Simulation summary

When α-calcium is calculated with B3LYP, the θ_D is 236 K. In the lab, it shows a Debye temperature of 229 K (compiled low-temperature limit).
When orthorhombic LaGaO3 [Pnma] is calculated with rev-vdW-DF2, the C33 is 294 GPa, the C44 is 92.5 GPa and the C66 is 95.2 GPa.
We ran G₀W₀@r2SCAN, plus r2SCAN's shift by spin-orbit coupling on zinc-blende AlAs [F-43m] (on the r2SCAN structure) and found that its calculated band-gap energy is 2.36 eV. Experimentally, it has a band gap of 2.16 eV (cubic, indirect).
We ran r2SCAN+D4 on Zn₃In₂S₆ [P3m1, no. 156] and found that its cell volume per atom is 21.3 Å3/atom. Measurements on it find a volume of 22.29 Å³/atom (diffraction).
We ran revPBE on bismuth niobate [Pnna, no. 52] (remark: of the electrons alone, at long wavelengths) and found that its real part of the refractive index is 2.38 and its birefringence magnitude is 0.0976.
When Li2BeF4 [R-3] is calculated with DFT-HSE06, the ΔE_f is -3.25 eV atom⁻¹. As measured, it has a formation enthalpy of -2272.7 kJ/mol (hexagonal, 298 K).
We ran DFT-PBE on C14 ScMn2 [P63/mmc] and found that its ΔE_f is -0.13 eV atom⁻¹.
We ran vdW-DF3-opt2 on stolzite (lead tungstate) and found that its G_iso is 26.4 GPa, its aggregate Young's modulus is 70.8 GPa, its aggregate Poisson's ratio is 0.340, its C11 is 113 GPa, its C12 is 70.1 GPa and its C13 is 52.4 GPa.